{"formula": "Cs3NiO3", "sg": "C2/m", "xc": "r2SCAN+U", "formation energy per atom [eV atom⁻¹]": -1.26}
{"formula": "BaW6Br3Cl11", "sg": "P21", "case": "(001) surface", "xc": "DFT-r2SCAN", "surface energy γ [J/m²]": 0.11}
{"formula": "ZnGaO(BO3)", "sg": "Pnma, orthorhombic", "case": "(110) surface", "xc": "DFT-r2SCAN", "surface energy γ [J/m²]": 0.93}
{"formula": "LuHfAu4", "sg": "P4/mmm, tetragonal", "xc": "DFT-r2SCAN", "mass density [g cm⁻³]": 16.64, "ΔE vs. competing phases [meV atom⁻¹]": 9, "cohesive energy [eV atom⁻¹]": 4.83, "DOS at the Fermi level [per eV per atom]": 0.22}
{"formula": "Re3CoOs", "sg": "Ama2, orthorhombic", "xc": "DFT-r2SCAN", "mass density [g cm⁻³]": 19.56, "cohesive energy [eV atom⁻¹]": 7.10, "DOS at the Fermi level [per eV per atom]": 0.573}
{"formula": "zinc-blende BP", "sg": "F-43m, cubic", "xc": "DFT-HSE06", "theoretical band-gap energy [eV]": 1.96, "experimental value": "band gap 2.0 eV (300 K)"}
{"formula": "In2TiSe5", "sg": "C2/m, monoclinic", "xc": "DFT-r2SCAN", "formation energy per atom [eV atom⁻¹]": -0.84}
{"formula": "ordered HgAs1.5P0.5", "sg": "P2_12_12_1, orthorhombic", "xc": "DFT-HSE06", "theoretical minimum vertical gap between the valence and conduction bands [eV]": 0.85}
{"formula": "Pb6TeO12", "sg": "R3", "case": "(0001) surface", "xc": "DFT-r2SCAN", "surface energy γ [J/m²]": 0.53}
{"formula": "K2Hf3O6(O2)", "sg": "Cmcm, orthorhombic", "xc": "HSE06, of the electrons alone, at long wavelengths", "n_max − n_min": 0.078, "refractive index n": 1.677}
{"formula": "Na6Cu3ZrTi2O12", "sg": "C2/m, monoclinic", "xc": "DFT-r2SCAN", "remark": "without LO-TO splitting", "top zone-centre optical mode [cm^-1]": 651}
{"formula": "(11-21) Al2Ti2SnSi2O13 surface", "sg": "P312, trigonal", "xc": "DFT-r2SCAN", "surface energy γ [J/m²]": 1.42}